DFT results

[PET-MAD-S 1.6+D3(BJ) (machine-learned potential)] PdPtSn₂S₈ (space group P-1, no. 2) (remark: without LO-TO splitting): highest-frequency Γ mode without LO–TO splitting = 340 1/cm
[PET-OMat-S (machine-learned potential)] CsZnSbCl₆ (space group P312, no. 149) (remark: without LO-TO splitting): highest-frequency Γ mode without LO–TO splitting = 247 1/cm
[BEEF-vdW] CdSnSe₂ (space group P4/mmm, no. 123), lattice fixed to that of CdHgSe₂ (remark: without LO-TO splitting): highest-frequency Γ mode without LO–TO splitting = 132 1/cm
[PBEsol] L12 NbRh₃ (remark: without LO-TO splitting): highest-frequency Γ mode without LO–TO splitting = 220 1/cm
[LDA] Sn₂Te₃ (space group R-3m, no. 166) (remark: without LO-TO splitting): highest-frequency Γ mode without LO–TO splitting = 166 1/cm
[PBEsol] MgPd₅ (space group Cmmm, no. 65), +2.4% equibiaxial strain in (001), other strain components zero (remark: without LO-TO splitting): highest-frequency Γ mode without LO–TO splitting = 247 1/cm
[PET-MAD-S 1.6 (machine-learned potential)] In4LaY (space group F-43m) (remark: without LO-TO splitting): highest-frequency Γ mode without LO–TO splitting = 187 1/cm
[PBEsol] ZrIrBi (space group F-43m) (remark: without LO-TO splitting): highest-frequency Γ mode without LO–TO splitting = 182 1/cm
[SG4] NiAs-type BaO (space group P63/mmc) (remark: without LO-TO splitting): highest-frequency Γ mode without LO–TO splitting = 425 1/cm; vs experimental value: BaO (Fm-3m): highest zone-centre phonon 146 cm⁻¹ (infrared TO mode)
[N12] ordered Hg₀.₂₅Zn₀.₇₅Se₀.₅Te₀.₅ (space group P3m1, no. 156), -1.5% [11-20] uniaxial strain (remark: without LO-TO splitting): highest-frequency Γ mode without LO–TO splitting = 218 1/cm
[r2SCAN+D3(BJ)] AtCl₃ (space group Cmc2₁, no. 36), +5.4% shear, axes [100] and [001] (remark: without LO-TO splitting): highest-frequency Γ mode without LO–TO splitting = 319 1/cm
[PET-MAD-S 1.6 (machine-learned potential)] RbLi₂SbBr₆ (space group R-3, no. 148), +1.6% equibiaxial strain in (0001), other strain components zero (remark: without LO-TO splitting): highest-frequency Γ mode without LO–TO splitting = 241 1/cm